First-principles data

Formula & Symmetry & System & Theory & Calculated band gap [eV] & expt. \\
\hline
Ta2Se5 & Pmmn & - & HSE06@PBE & 1.30 & - \\
Ge₃H & - & two-dimensional crystal, outermost H replaced by F & revPBE & 0.22 & - \\
4H-SiC & P6₃mc, no. 186 & - & LDA & 2.17 & band gap 3.3 eV (4H, indirect) \\
GaAlSe3 & R3c & - & r²SCAN & 0.45 & - \\
(112̄0) trigonal intermetallic TaCo₂Cu surface & P3m1, no. 156 & slab thickness = 5.3 Å & GGA-PBE & 0.00 & - \\
(100) α-As₂Te₃ surface & - & slab thickness = 7.0 Å & HSE06@PBE & 0.95 & bulk As2Te3 (C2/m): band gap 1.0 eV (298 K) \\
(010) monoclinic InAl₂PAs₂ surface & Cm, no. 8 & slab thickness = 4.1 Å & HSE06@PBE & 2.60 & - \\
rhombohedral CsLuS₂ (cesium lutetium sulfide) & R3̄m, no. 166 & (112̄0) surface, slab thickness = 8.1 Å & r²SCAN & 2.87 & - \\
(112̄0) rhombohedral InGaPAs surface & R3m, no. 160 & slab thickness = 12.4 Å & GGA-PBE & 0.95 & - \\
(100) tetragonal YOF surface & P4/nmm, no. 129 & slab thickness = 3.8 Å & r²SCAN & 4.75 & bulk YOF (R-3m): band gap 7.2 eV (powder) \\
trigonal Ga₂AlAs₃ (gallium aluminum arsenide) & P3m1, no. 156 & (112̄0) surface, slab thickness = 4.1 Å & SCAN & 1.94 & - \\
CdSe & - & (110) film, about 13 Å thick, with S for the outermost Se & GGA-PBE & 1.08 & - \\
lonsdaleite (C) & P6₃/mmc, no. 194 & (0001) surface, H-terminated 10.4 Å slab & GLLB-SC & 5.70 & bulk C (phase not stated): band gap 5.47 eV (indirect) \\
rhombohedral GeSb₂Se₂Te₂ & R3m, no. 160 & - & rVV10 & 0.45 & - \\
orthorhombic WMoN₂ (tungsten molybdenum nitride) & Imm2, no. 44 & (100) surface, slab thickness = 8.6 Å & GGA-PBE & 0.00 & - \\
monoclinic PbGeO₂ & Pc, no. 7 & - & LDA & 1.48 & - \\
rhombohedral Li₂TaNbO₆ (lithium tantalum niobium oxide) & R3̄, no. 148 & (112̄0) surface, slab thickness = 5.2 Å & PBE0@PBE & 6.06 & - \\
FeCoPd & I4mm & (100) surface, 4.3 Å film & GGA-PBE & 0.00 & - \\
tetragonal SeS & P4/mmm, no. 123 & - & PBEsol+D3(BJ) & 0.00 & - \\
SiO₂ & - & (001) slab, around 9 angstroms thick, outermost oxygen swapped out for selenium & HSE06@PBE & 3.53 & - \\
spinel CdIn2O4 & Fd-3m & - & revTPSS & 0.90 & - \\
rhombohedral Al₂TeSe & R3m, no. 160 & two-dimensional crystal, 1 layer thick & r²SCAN+rVV10 & 1.84 & - \\
monoclinic Al₆AsP₂Sb₃ & Cm, no. 8 & - & r²SCAN & 0.86 & - \\
trigonal PtS₂ (platinum sulfide) & P3̄m1, no. 164 & two-dimensional crystal, 5-layer & HSEsol & 0.75 & PtS2 (P-3m1): optical gap 1.6 eV (nanostructure, 1 layer) \\
rhombohedral ScAlO₃ (scandium aluminum oxide) & R3c, no. 161 & - & GGA-PBE & 4.73 & - \\
cubic Ga₄PN₃ & P4̄3m, no. 215 & - & HSEsol & 0.59 & - \\
GaAlN2 & P3m1 & (11-20) surface, 9.4 Å film & SCAN & 2.82 & - \\
cubic intermetallic MgLaHg₂ & Fm3̄m, no. 225 & - & GGA-PBE & 0.00 & - \\
rhombohedral In₂AlGaS₆ (indium aluminum gallium sulfide) & R3, no. 146 & - & PBE+D2 & 0.99 & - \\
(112̄0) rhombohedral SnSiGe₂ surface & R3m, no. 160 & H-terminated 8.4 Å slab & LDA & 0.92 & - \\
MgCuAl2 & Cmcm & - & LDA (VWN) & 0.00 & - \\
orthorhombic MgCdHgTe₃ (magnesium cadmium mercury telluride) & Imm2, no. 44 & (010) surface, slab thickness = 4.6 Å & HSE06@PBE & 2.38 & - \\